DFT results

1. B2 IrAl: LAK volume 13.5 Å³ per atom
2. anduoite (RuAs2): optB86b-vdW volume 16.9 Å³ per atom [measured: volume = 16.61 Å³/atom (diffraction)]
3. C15 ScIr2: revPBE+D3 volume 16.2 Å³ per atom [measured: volume = 16.53 Å³/atom (diffraction)]
4. La3LuSe6 (space group Pnnm): HSE06+D3 volume 25.9 Å³ per atom [measured: volume = 26.68 Å³/atom (193 K, diffraction)]
5. antifluorite Na2O: r2SCAN0 volume 13.5 Å³ per atom [measured: volume = 14.25 Å³/atom (diffraction)]
6. α-MoO3 (space group Pnma): revPBE (remark: it relaxed far from the starting structure) volume 17.3 Å³ per atom [measured: volume = 12.69 Å³/atom (diffraction)]
7. CdSb-type ZnSb: AM05 volume 23.9 Å³ per atom [measured: volume = 24.41 Å³/atom (diffraction)]
8. red bronze KMo3O9: PBEsol volume 13.9 Å³ per atom [measured: volume = 13.59 Å³/atom (diffraction)]
9. Cs2Ba3(P2O7)2 (space group P212121): rev-vdW-DF2 volume 17.6 Å³ per atom [measured: volume = 17.60 Å³/atom (296 K, diffraction)]
10. EuAuSb (space group P63/mmc): AM05 volume 25.4 Å³ per atom [measured: volume = 26.70 Å³/atom (diffraction)]
11. K2WO4 (space group C2/m): SCAN volume 17.9 Å³ per atom [measured: volume = 18.36 Å³/atom (diffraction)]
12. galena (PbS) (space group Fm-3m): PBE volume 27.1 Å³ per atom [measured: volume = 26.15 Å³/atom (diffraction)]
13. LaNiC2 (space group Amm2): revTPSS volume 13.7 Å³ per atom
14. KAg2PS4 (space group I-42m): PBE volume 23.5 Å³ per atom [measured: volume = 22.56 Å³/atom (diffraction)]
15. ThSi2 (space group P6/mmm): r2SCAN+rVV10 volume 20.3 Å³ per atom [measured: volume = 19.35 Å³/atom (diffraction)]
16. bcc Rb: vdW-DF3-opt2 volume 83.8 Å³ per atom [measured: volume = 88.37 Å³/atom (77 K, diffraction)]
17. Li(H2SeO3)(HSeO3) (space group Pc): RPBE (remark: it relaxed far from the starting structure) volume 18.2 Å³ per atom [measured: volume = 10.77 Å³/atom (diffraction)]
18. Mo3Sb7 (space group Im-3m): AM05 volume 21.6 Å³ per atom
19. K2Hg3Sn2S8 (space group Aea2): PBE volume 30.0 Å³ per atom [measured: volume = 27.20 Å³/atom (293 K, diffraction)]
20. B2 ScIr (space group Pm-3m): HSE06 volume 16.5 Å³ per atom [measured: volume = 16.48 Å³/atom (diffraction)]
21. α-MoSi2 (space group I4/mmm): r2SCANh volume 13.2 Å³ per atom [measured: volume = 13.42 Å³/atom (diffraction)]
22. ZnSc2S4 (space group Fd-3m): r2SCAN+D4 volume 20.4 Å³ per atom
23. Ir: HSE06+D3 volume 13.6 Å³ per atom [measured: volume = 14.15 Å³/atom (diffraction)]
24. YCd4O(BO3)3 (space group Cm): HSE06+D3 volume 11.7 Å³ per atom [measured: volume = 11.94 Å³/atom (293 K, diffraction)]